Calculated properties

Bi(CN2)F (space group Pmmm) | HSE06 | electronic permittivity: 4.71 | lowest optical vibration at Γ: -65 cm⁻¹ | highest vibration at Γ, with the longitudinal shift: 2227 cm⁻¹
AlPtGe (space group F-43m) | r²SCAN, for the best-conducting or the mean polarisation | energy of the lowest plasmon for the best-conducting or the mean polarisation: 16.99 eV
WMgO4 (space group I41/a) | r2SCAN | density: 6.90 g/cm³ | energy above competing phases: 111 meV/atom | cohesive energy: 6.05 eV/atom; vs lab value: WMgO4 (P2/c): density 6.89 g/cm³
garnet-type Sc2Ca3Ge3O12 | r2SCAN | volume: 12.2 Å³ per atom; vs lab value: volume 12.24 Å³/atom (diffraction)
TiSi11N16 (space group P-4) | r2SCAN | strongest infrared line between 770 and 1250 cm⁻¹: 824 cm⁻¹ | share of the strongest infrared line between 770 and 1250 cm⁻¹ in the strength of all: 35 % | strength of the strongest infrared line between 770 and 1250 cm⁻¹: 14049 km/mol per formula unit | strength per volume of all the infrared lines between 770 and 1250 cm⁻¹: 96.52 km/mol per Å³
Li2BeSi2 (space group I41/amd) | r2SCAN | magnetic moment: 0.00 μB per atom
LiIrS2O8 (space group C2/m) | r2SCAN | formation energy: -1.38 eV per atom
Ni3KCsAs3 (space group Amm2) | r²SCAN+rVV10 | volume: 22.6 Å³ per atom